Calculated properties

PbSnSSe in Pmm2 by PBE => cell volume per atom 28 Å^3/atom
monoclinic GaIn5As6 in Pm, -0.75% biaxial strain in the (010) plane by PET-OMAD-S (machine-learned potential) => energy difference ΔE with respect to the unstrained lattice 0.974 meV atom⁻¹, average of the two in-plane principal stresses (tension taken as positive) -0.768 GPa
trigonal Zn2SrP2 in P-3m1 by r2SCAN => D_calc 4.539 g cm⁻³, average nearest-neighbor distance ⟨dNN⟩ 2.572 Å, lattice parameter along the a axis 4.081 Å, c-axis length 7.110 Å, ⟨dNN⟩ (P site, 4-fold coordination) 2.466 Å [measured: a = 4.1 Å (powder, Guinier X-ray diffraction)]
cubic Sc2ZnO4 in Fd-3m, -1% biaxial strain in the (001) plane by PET-OMAD-S (machine-learned potential) => energy difference ΔE with respect to the unstrained lattice 1.744 meV atom⁻¹, average of the two in-plane principal stresses (tension taken as positive) -2.385 GPa
monoclinic Ge3SiO8 in C2/m, +0.75% uniaxial strain along [100] by rigid-ion Morse (force field) => cell volume per atom 9 Å^3/atom
rock-salt titanium nitride, +1.6% uniaxial strain along [111] by r2SCAN => calculated band gap 0.0 eV [measured: unstrained TiN (rock-salt (B1), Fm-3m): band gap = 0 eV (a metal, no gap)]
Pd2GeSi in Pm by PET-OMat-S (machine-learned potential) (remark: without LO-TO splitting) => maximum zone-center phonon frequency (no LO-TO splitting) 331 cm⁻¹
tetragonal Zn3SiO5 in P4/nmm, +1% biaxial strain in the (001) plane, other dimensions held by LDA => effective mass of electrons 0.27 m_e